Calculated properties

Within MS2, BaNb2O6 (Pmma) (+1.6% biaxial strain parallel to (010), zero out-of-plane strain) is found to have a theoretical Eg^dir of 2.610 eV. In the lab, unstrained BaNb2O6 (C2221) shows a band gap of 3.77 eV (powder, diffuse reflectance).
Within HSE06, Sr2MgSe3 (Immm) is found to have a theoretical Eg^dir of 3.018 eV.
Cd4HfSiO8 (P2/m) was studied in HSE06, where its theoretical Eg^dir equals 2.814 eV and its hole eff. mass (directional harmonic avg.) equals 2.413 m0.
Cs3SbBr6 (Fm-3m) was studied in PBEsol, where its theoretical Eg^dir equals 2.760 eV.
Ga4Al2N5P (Cm) was studied in TASK, where its theoretical Eg^dir equals 1.036 eV.
chalcopyrite CuGaTe2 (under uniaxial strain of -0.5% in the [110] direction) was studied in HSE06, where its theoretical Eg^dir equals 1.339 eV, its hole eff. mass (directional harmonic avg.) equals 0.196 m0, its energy difference ΔE with respect to the unstrained lattice equals 0.158 meV atom⁻¹ and its uniaxial stress (tension positive) equals -0.366 GPa. When CuGaTe2 (I-42d) is measured, the band gap is 1.24 eV (300 K, p-type) and the hole mass is 0.65 m_e (powder, doped, 300 K, density-of-states mass from measured Seebeck and Hall data).
Within B3LYP, Sn3P4 (P-43m) is found to have a theoretical Eg^dir of 1.661 eV.
SrAg2S2 (I41/amd) (+1.5% uniaxial strain along [100], other dimensions held) was studied in HSE06, where its theoretical Eg^dir equals 3.136 eV, its hole eff. mass (directional harmonic avg.) equals 0.545 m0, its energy difference ΔE with respect to the unstrained lattice equals 0.806 meV atom⁻¹ and its uniaxial stress (tension positive) equals 0.826 GPa.
MgAlInSnO6 (R3) was studied in PBEsol, where its theoretical Eg^dir equals 2.679 eV.
BeHgSi2As4 (I-4) was studied in HSE12s, where its theoretical Eg^dir equals 1.879 eV and its hole eff. mass (directional harmonic avg.) equals 0.204 m0.
Within HSE06, NaLuAg2Cl6 (R3) (under 6 GPa) is found to have a theoretical Eg^dir of 4.661 eV.
Within HSE06, Ga3Al4P6As (R3m) (+1.2% (0001) biaxial strain) is found to have a theoretical Eg^dir of 2.374 eV, an energy difference ΔE with respect to the unstrained lattice of 2.400 meV atom⁻¹ and a mean in-plane stress (negative in compression) of 2.128 GPa.
Al5PAs3Sb (Imm2) was studied in MS-PBEl, where its theoretical Eg^dir equals 1.460 eV.
MgGaInSe2STe (P1) was studied in SG4, where its theoretical Eg^dir equals 1.369 eV.
Within HSE06, NaInHfF6 (P312) (+3% biaxial strain parallel to (10-10), zero out-of-plane strain) is found to have a theoretical Eg^dir of 5.778 eV, an energy difference ΔE with respect to the unstrained lattice of 2.918 meV atom⁻¹ and a mean in-plane stress (negative in compression) of 1.102 GPa.
MgCdZnS3 (P63mc) was studied in SCAN+rVV10, where its theoretical Eg^dir equals 2.254 eV.